Computed values

tetragonal CoO<sub>2</sub>Rb (#122) / r²SCAN+U / formation energy: -1.39 eV per atom
hexagonal B<sub>2</sub>LaRu<sub>3</sub> (#191) / DFT (r2SCAN) / volume: 13.6 Å³ per atom [experiment: volume = 13.63 Å³/atom (diffraction)]
orthorhombic Si<sub>2</sub>Zr (#63) / DFT (r2SCAN) / formation energy: -0.66 eV per atom [experiment: formation enthalpy = -158.99 kJ/mol]
orthorhombic La<sub>2</sub>S<sub>3</sub> (#62) / hybrid DFT (HSE06) / calculated least direct gap: 1.76 eV [experiment: La2S3 (γ, Th3P4-defect structure, I-43d): optical gap = 2.8 eV]
orthorhombic Ca<sub>3</sub>Sb<sub>2</sub> (#62), sodium replacing calcium / a hydrogen-like model (on r²SCAN+rVV10's band mass) / defect's acceptor level, above the valence-band top: 0.05 eV / defect's deepest level, from the nearer band edge: 0.05 eV
orthorhombic AuCa<sub>3</sub> (#62) / DFT-PBE / formation energy: -0.49 eV per atom
Mg2Ni2Al (I4/mmm) / DFT-PBEsol / formation energy: -0.34 eV per atom
TiN: the TiN(001) surface with 2 O and 1 H added, and 1 N removed, structure 3f8654 / DFT (r2SCAN) / energy from the start: -0.30 eV
chalcopyrite As<sub>2</sub>SiZn, (110) surface plane / r²SCAN+rVV10 / ionization potential: 5.38 eV
tetragonal BaGeLi<sub>2</sub>Se<sub>4</sub> (#121) / r²SCAN+rVV10 / volume: 25.4 Å³ per atom
monoclinic HgO<sub>7</sub>U<sub>2</sub> (#12), (11-1) surface plane / r²SCAN+rVV10 / surface energy: 0.66 J/m²
tetragonal B<sub>2</sub>Ce<sub>3</sub>N<sub>3</sub>Ni<sub>2</sub> (#139) / r²SCAN+rVV10 / largest atomic moment: 0.49 μB / magnetisation: 0.17 T / size of the spin polarisation at Fermi level: 10 % / lead of parallel spins over the best other order: 1 meV per magnetic atom
TlCaF3 (Pm-3m) / DFT (r2SCAN) / net magnetic moment: 0.00 μB per atom
LiScTe2 (P-3m1) / r²SCAN+rVV10 / density: 4.99 g/cm³ / cohesive energy: 4.11 eV/atom
Ca2AcCu2Si2 (Immm) / the learned potential PET-MAD, at its own relaxed structure and not DFT's / volume in a learned potential, at its own relaxed structure: 23.93 Å³ per atom / formation energy in a learned potential, at its own relaxed structures: -0.427 eV per atom / energy above rivals in a learned potential, at its own relaxed structures: 60 meV per atom
trigonal Be<sub>2</sub>PoTe (#156) / hybrid DFT (HSE06) / calculated band gap: 2.55 eV
Na2Tl2OBr2 (I4/mmm) / an optimally tuned hybrid (PBE-based, with a spin-orbit correction) / calculated excess of the least direct gap over the band gap, by the optimally tuned hybrid: 0.05 eV
orthorhombic In<sub>2</sub>Ir (#70) / DFT (r2SCAN) / density: 11.69 g/cm³ / energy above competing phases: 29 meV/atom / cohesive energy: 4.23 eV/atom / states at Fermi level: 0.49 per eV per atom
orthorhombic Cu<sub>3</sub>Se<sub>2</sub>TaTe<sub>2</sub> (#35) / HSE06+D3 / calculated band gap: 1.38 eV
rhombohedral KLaPt<sub>4</sub> (#166), (0001) surface plane / r²SCAN+rVV10 / surface energy: 0.96 J/m²
trigonal C<sub>10</sub>W<sub>10</sub>Zn (#156) / DFT (r2SCAN) / calculated band gap: 0.00 eV
rhombohedral Ge<sub>4</sub>O<sub>12</sub>ThZn<sub>2</sub> (#148) / hybrid DFT (HSE06) / volume: 10.8 Å³ per atom
hexagonal CuNi<sub>4</sub>Y (#191), (0001) surface plane / RPBE (remark: on the Ni side of (0001), nearest to Ni) / barrier to splitting adsorbed N2 in RPBE: 2.85 eV / barrier to splitting gaseous N2 in RPBE: 2.54 eV / energy of N2's fragments side by side in RPBE: 1.21 eV / transition-state energy for splitting N2 in RPBE: 2.54 eV
4H-SiC, doped with 10^20 cm⁻³ Al, grown at 2175 °C with anion share 0.5 and 10^−1 bar of hydrogen / VASP (PBEsol with hybrid band edges) (remark: hydrogen from H2 or its compound with the anion, whichever gives it the lower chemical potential) / log10 of the holes per cm³: 17.38 / log10 of the solubility per cm³: 20.24 / supersaturation: -0.191 eV